Hf3Ti2GeO12 (I41/a) by r2SCAN → net magnetization 0.00 Bohr magnetons per atom
NdCd4 (Imma) by r2SCAN → enthalpy of formation -0.28 eV/atom
Ag2SiTe3 (Cmc21), temperature: 300 by derived from AMSET without the carriers' screening of phonons (r2SCAN's bands fitted to HSE06's, with spin-orbit coupling), and from the phonons' Boltzmann equation (r2SCAN+rVV10) → peak p-type ZT at 600 K with the lattice thermal conductivity scaled from 300 K 1.40
CaCu2Sn2Te4 (I-4m2) by r2SCAN+rVV10 → net magnetization 0.00 Bohr magnetons per atom
LiBO2 (Cmc21) by r2SCAN → mean atomic volume 9.5 A^3/atom [measured: LiBO2 (P21/c): volume = 9.26 Å³/atom (diffraction)]
Tl6TeO12 (R-3) by r2SCANh → enthalpy of formation -0.86 eV/atom
TlHg2Cl5 (P21/m) by r2SCAN+rVV10 → mean atomic volume 27.2 A^3/atom
HfSnGeO6 (Pna21) by r2SCAN → modulus of rigidity (G) 91 GPa, elastic modulus (E) 237 GPa
C29H4 (P-3m1) by r2SCAN+rVV10 → mean atomic volume 8.1 A^3/atom
Na2InAlSn4 (Cc), (112) surface by r2SCAN+rVV10 (remark: may be polar) → specific surface energy 0.65 J/m2
MgGaAlO4 (P4122) by r2SCAN → enthalpy of formation -2.85 eV/atom
SiO2 (Ia-3d) by PBEsol → static dielectric constant κ 4.2 [measured: SiO2 (amorphous): static permittivity = 3.9 (298 K)]